Calculated properties

## ZrTi in Pm-3m
PBE results
density: 5.789 g/cm³
mean distance to the nearest neighbour: 2.959 Å
lattice constant a: 3.417 Å
mean distance from the Ti site to its 8 nearest neighbours: 2.959 Å

## Pd
r²SCAN results
elastic constant C44: 64.41 GPa
Poisson's ratio (Hill average): 0.396
longitudinal speed of sound in a polycrystal: 4.548 km/s
transverse speed of sound in a polycrystal: 1.891 km/s
elastic Debye temperature: 258.5 K
measured: C44 = 71.37 GPa (single crystal, 293 K, ultrasonic), Poisson's ratio = 0.39 (fcc), longitudinal speed of sound = 4540 m/s (fcc, 293 K), transverse speed of sound = 1900 m/s (fcc), Debye temperature = 274 K (bulk value)

## niobium carbide (NbC) in #194
PBE results
resistivity times mean free path, ρλ (in the basal plane): 18.12 10⁻¹⁶ Ω m²
resistivity times mean free path, ρλ (along c): 5.231 10⁻¹⁶ Ω m²

## strontium hafnium zinc antimonide (SrHfZn4Sb4) in #10
MACE-MPA-0 (machine-learned potential) results
remark: doubtful: it relaxed to a cell whose proportions differ from the given one's by over 8%
shear modulus (Hill average): 17.96 GPa
Young's modulus (Hill average): 47.72 GPa
Poisson's ratio (Hill average): 0.329
longitudinal speed of sound in a polycrystal: 3.199 km/s
transverse speed of sound in a polycrystal: 1.616 km/s
elastic Debye temperature: 185.7 K

## Cs2Pt3S2Se2 in #42, uniaxially strained by +3% along [100]
PBEsol results
volume: 27.7 Å³/atom

## Sn2Hg3Se4Te in #107
PBE results
remark: doubtful
density of states within about 0.2 eV of the Fermi level: 0.259 states/eV per atom

## BiSbTe3 in #8
LDA results
energy of formation: -0.10 eV/atom

## Sc-Ta-Pb compound ScTaPb2 in #38
PBEsol results
density: 11.96 g/cm³
mean distance to the nearest neighbour: 2.942 Å
lattice constant a: 8.686 Å
lattice constant b: 3.964 Å
lattice constant c: 5.164 Å
mean distance from the Pb site to its 9 nearest neighbours: 3.101 Å

## ordered Ge0.125Si0.875 in #25
r²SCAN results
lowest optical phonon at the zone centre (negative if imaginary): 116.2 cm⁻¹

## vanadium molybdenum selenide (VMoSe5) in #107
PBE results
density of states within about 0.2 eV of the Fermi level: 0.709 states/eV per atom

## ε-Ag3Sn
PBEsol results
volume: 18.1 Å³/atom
measured: volume = 18.49 Å³/atom (diffraction)

## NbW4Ge3Si7 in #8
r2SCAN+SOC results
remark: doubtful: it includes the strain energy of another functional's geometry
energy of formation: -0.18 eV/atom

## Ru-Co-Ni compound RuCo2Ni in #123
MACE-MPA-0 (machine-learned potential) results
remark: without LO-TO splitting
top optical phonon: 211 cm-1

## manganese chromium oxide (MnCrO4), 2D sheet, same cell size and shape as FeCrO4
PBEsol results
density of states within about 0.2 eV of the Fermi level: 0.445 states/eV per atom
spin polarisation near the Fermi level: 99.99 %

## lithium cadmium tin silicide (Li2CdSnSi2) in #160, same cell size and shape as Li2CdSnGe2
PBEsol results
density of states within about 0.2 eV of the Fermi level: 0.178 states/eV per atom

## NiZnInAs in P3m1
SevenNet-0 (machine-learned potential) results
shear modulus (Hill average): 13.18 GPa
Young's modulus (Hill average): 37.53 GPa
elastic constant C11: 110.9 GPa
elastic constant C12: 80.22 GPa
elastic constant C13: 64.05 GPa
elastic constant C33: 105.1 GPa

## GeSi5 in Imm2, +3% uniaxial strain along [001], other dimensions held
PBEsol results
mean distance to the nearest neighbour: 2.385 Å
shortest distance from Ge to its first shell of neighbours: 2.421 Å
longest distance from Ge to its first shell of neighbours: 2.433 Å

## CuInO2 in P4mm
SCAN results
density of states within about 0.2 eV of the Fermi level: 0.351 states/eV per atom
mean Fermi velocity: 5.076 10⁵ m/s

## lanthanum yttrium copper sulfide (LaYCuS4) in #107, at 10 gigapascals
PBEsol results
volume: 18.0 Å³/atom

## ZrSiC2 in P63mc
PBEsol results
remark: doubtful: it includes the strain energy of another functional's geometry
energy of formation: 0.03 eV/atom

## CoRh2O4 in Fd-3m, -2.25% biaxial strain in the (001) plane
PET-OMat-S (machine-learned potential) results
energy relative to the unstrained cell: 7.726 meV/atom
mean in-plane stress, positive in tension: -5.150 GPa

## gold manganese antimonide (AuMnSb) in #129
PBEsol results
volume: 18.7 Å³/atom
measured: AuMnSb (F-43m): volume = 21.58 Å³/atom (diffraction)

## WC-type WN
LDA results
volume: 9.8 Å³/atom
measured: volume = 10.23 Å³/atom (diffraction)

## ordered WS1.25Se0.75 in #6, Pm ordering, 25% unlike pairs
r2SCAN0 results
remark: doubtful: it includes the strain energy of another functional's geometry
energy relative to the Pm order with 45% unlike pairs: 5.141 meV/atom